DFT results

HSE06+D3(BJ) gives trigonal Hf<sub>2</sub>ZrS<sub>4</sub>Se<sub>2</sub> (No. 156) a theoretical minimum direct band gap of 2.095 eV.
hybrid DFT (HSE06) predicts that orthorhombic MgZnO<sub>2</sub> (No. 65) (at 4.5 GPa) has a theoretical minimum direct band gap of 3.865 eV. Experimentally, MgZnO2 (alloy, P63mc) has a band gap of 4.5 eV (film).
BLYP predicts that trigonal MgHgZnSe<sub>3</sub> (No. 156) has a theoretical minimum direct band gap of 0.216 eV.
DFT (r2SCAN) predicts that Ge4SeTe3 (P4/mmm) (remark: doubtful: the gap is so narrow that the bands may be crossed or inverted) has a theoretical minimum direct band gap of 0.096 eV.
ωB97X gives BeHgSn2As4 (I-42m) a theoretical minimum direct band gap of 4.272 eV.
PBEsol+D3(BJ) gives rhombohedral AsSeCl (No. 160) a theoretical minimum direct band gap of 1.026 eV.
DSH predicts that hexagonal zinc telluride (No. 186) (+3.6% shear strain between [11-20] and [0001]) has a theoretical minimum direct band gap of 2.479 eV. When ZnTe (P63mc) is measured, the band gap is 2.3 eV (nanostructure, micro-photoluminescence of single nanowires at room temperature).
DSH+SOC gives tetragonal Cs<sub>2</sub>SnF<sub>3</sub>Br (No. 107) a theoretical minimum direct band gap of 6.363 eV.
DSH predicts that rhombohedral Ca<sub>2</sub>GeI<sub>6</sub> (No. 166) (remark: doubtful: the k-mesh, or the interpolation on it, may be too coarse) has a theoretical minimum direct band gap of 4.353 eV.
WC gives cubic ZrPtSn (No. 216) a theoretical minimum direct band gap of 1.585 eV.
hybrid DFT (HSE06) predicts that rhombohedral PZO (No. 148) (on the lattice of CaZrO3) has a theoretical minimum direct band gap of 3.887 eV.
HSE06+D3(BJ) predicts that monoclinic ZrSeS<sub>4</sub> (No. 10) has a theoretical minimum direct band gap of 1.535 eV, a hole effective mass (harmonic mean over directions) of 0.200 m_e, a Hill shear modulus of 29.51 GPa, an isotropic Young's modulus in the Voigt–Reuss–Hill (VRH) scheme of 72.24 GPa and a Poisson's ratio (Hill) of 0.224.